Simulation summary

AlB2-type manganese diboride (space group P6/mmm), +1.12% shear strain between [0001] and [11-20] by HSE06 -> magnetic moment 0.00 μB/atom [measured: unstrained MnB2 (AlB2 type, P6/mmm): saturation moment per atom = 0.0833 μB (bulk magnetic measurements)]
L21 Co₂FeSi, +0.75% biaxial strain in the (001) plane by PBEsol -> magnetic moment 1.32 μB/atom [measured: unstrained Co2FeSi (Fm-3m): saturation moment per atom = 1.45 μB (polycrystal, 4.2 K, SQUID magnetometry)]
intermetallic CoPdAg₂In (space group P3m1) by SCAN -> magnetic moment 0.41 μB/atom
orthorhombic CuGeO3 (space group Pmma), -1.5% uniaxial strain along [010], other dimensions held by PBEsol+SOC (remark: not the ground state) -> magnetic moment 0.20 μB/atom
ordered Sr₀.₅Ca₀.₅Mn₂Ge₂ (space group Cmmm) by HSE06 -> magnetic moment 1.68 μB/atom
Heusler Co2MnGa (space group Fm-3m) by WC -> magnetic moment 1.02 μB/atom [measured: saturation moment per atom = 1.012 μB (L21 full Heusler (Cu2MnAl type), magnetometry)]
lithium cobalt gallium sulfide LiCo₂GaS₄ (space group I4̄2m) by PBEsol -> magnetic moment 0.00 μB/atom
intermetallic Mn₂Co₃Al (space group Cmmm), +2.25% biaxial strain in the (100) plane by r2SCAN -> magnetic moment 1.35 μB/atom
τ-manganese aluminum, -0.5% uniaxial strain along [100] by r²SCAN+SOC -> magnetic moment 1.36 μB/atom
NaBVO₄ (space group I4̄) by LDA -> magnetic moment 0.14 μB/atom
intermetallic CoNi₅ (space group P4/mmm), -0.8% uniaxial strain along [110] by PBEsol -> magnetic moment 0.79 μB/atom
InGaV2As4 (space group Amm2) by LDA -> magnetic moment 0.49 μB/atom
ruthenium iron oxide RuFeO₃ (space group Amm2) by HSE06 (remark: not the ground state; doubtful) -> magnetic moment 0.80 μB/atom
intermetallic Sr₄CoAu (space group P4/mmm) by PBEsol -> magnetic moment 0.01 μB/atom
lanthanum cobalt nickel oxide La₂CoNiO₆ (space group R3̄), +3.6% shear strain between [11-20] and [1-100] by HISS -> magnetic moment 0.30 μB/atom
chromium platinum sulfide CrPtS₂ (space group R3̄m) by MVS -> magnetic moment 0.48 μB/atom
manganese iron silicide MnFe₂Si (space group Fm3̄m), -1.6% biaxial strain in the (110) plane by PBEsol+SOC -> magnetic moment 0.75 μB/atom [measured: unstrained MnFe2Si (Fm-3m): saturation moment per atom = 0.525 μB (magnetization)]
CsVS2 (space group C2/c) by PBEsol -> magnetic moment 0.10 μB/atom
CaMn2As2 (space group P-3m1), +2% biaxial strain in the (0001) plane by LDA (remark: not the ground state) -> magnetic moment 1.72 μB/atom
strontium chromium niobium oxide Sr₂CrNbO₆ (space group C2/m), at 4 GPa by r2SCAN (remark: not the ground state) -> magnetic moment 0.30 μB/atom
MnAsS4 (space group C2/m) by rev-vdW-DF2 -> magnetic moment 0.34 μB/atom
hexagonal close-packed nickel by HSE06 (remark: doubtful: the cell isn't fully relaxed) -> magnetic moment 0.82 μB/atom [measured: Ni (Fm-3m): saturation moment per atom = 0.606 μB (at absolute zero)]
NbMoSeTe3 (space group P3m1), +3% biaxial strain in the (0001) plane by optB86b-vdW (remark: doubtful: a missing or small moment may come from starting with too little spin, or none) -> magnetic moment 0.00 μB/atom
FeGe₂ (iron digermanide) (space group I4/mcm), +2.4% biaxial strain in the (110) plane by PBEsol -> magnetic moment 0.37 μB/atom
Heusler TiCo₂Ga, +3% biaxial strain in the (001) plane by PBEsol -> magnetic moment 0.23 μB/atom [measured: unstrained TiCo2Ga (L2_1, Fm-3m): saturation moment per atom = 0.2 μB]
Nb3CrC4 (space group Pm-3m), -2% biaxial strain in the (001) plane by LDA (VWN) -> magnetic moment 0.22 μB/atom
cubic manganese hexafluorozirconate, +0.5% biaxial strain in the (001) plane by r²SCAN+rVV10 -> magnetic moment 0.62 μB/atom
RhRu (space group Pm-3m) by optB88-vdW -> magnetic moment 0.42 μB/atom
EuMgZnAl (space group F-43m), at 1.5 GPa by mBEEF -> magnetic moment 1.76 μB/atom
intermetallic Rh₂Cu₃ (space group R3̄m) by LAK -> magnetic moment 0.45 μB/atom
ZrTaMn2 (space group Cmmm) by r²SCAN-L -> magnetic moment 0.12 μB/atom
intermetallic Fe₂Pd₄CuPt (space group Cmmm), at 8 GPa by AM05 -> magnetic moment 0.95 μB/atom